{"compound": "cinnabar-type CdTe", "method": "Stillinger-Weber (force field)", "mean atomic volume [Å^3/atom]": 32.1, "lab value": "CdTe (F-43m): volume 34.01 Å³/atom (diffraction)"}